First-principles data

At the GW (G0W0 from r2SCAN) level, YSeO3F (space group P2_1/m, no. 11) shows a calculated lowest direct bandgap of 6.766 eV.

According to HSE06+D3, PoSe2 (space group C2/m, no. 12) (remark: doubtful: the cell's symmetry or starting geometry may have kept it from a lower structure) has a calculated lowest direct bandgap of 1.556 eV.

At the hybrid DFT (HSE06) level, AlKCs2Cl6 (space group Fm-3m, no. 225) shows a calculated lowest direct bandgap of 6.044 eV.

According to DFT (r2SCAN), Ba3N2 (space group R-3c, no. 167) has a calculated lowest direct bandgap of 0.364 eV.

According to hybrid DFT (HSE06), Al3TaO7 (space group C2221) has a calculated lowest direct bandgap of 4.572 eV.

According to hybrid DFT (HSE06), hexagonal LiO (space group P63/mmc) (+4.5% shear strain between [0001] and [11-20]) has a calculated lowest direct bandgap of 4.344 eV. In experiments on unstrained LiO (P63/mmc), the optical gap is 3.0 eV (powder, 295 K, UV/Vis diffuse reflectance).

According to DD-RSH-CAM, ZrIrBi (space group F-43m) has a calculated lowest direct bandgap of 0.911 eV.

At the GFN1-xTB (tight binding) level, GeSi3 (space group P3m1) (-1.2% biaxial strain in the (0001) plane) shows a calculated lowest direct bandgap of 0.745 eV.

According to hybrid DFT (HSE06), PtSnHf2S8 (space group P3m1, no. 156) has a calculated lowest direct bandgap of 2.266 eV.

At the MGGAC level, Sn4STe3 (space group R-3m, no. 166) (remark: doubtful: the gap is so narrow that the bands may be crossed or inverted) shows a calculated lowest direct bandgap of 0.139 eV.

According to DD-RSH-CAM, LaCl2I (space group R-3m) has a calculated lowest direct bandgap of 4.748 eV.

According to hybrid DFT (HSE06), Al5As2P3 (space group R3m, no. 160) (under biaxial strain of +0.75% in the (0001) plane) has a calculated lowest direct bandgap of 2.937 eV, a strain energy of 1.401 meV atom⁻¹ and an average in-plane stress (tensile positive) of 1.380 GPa.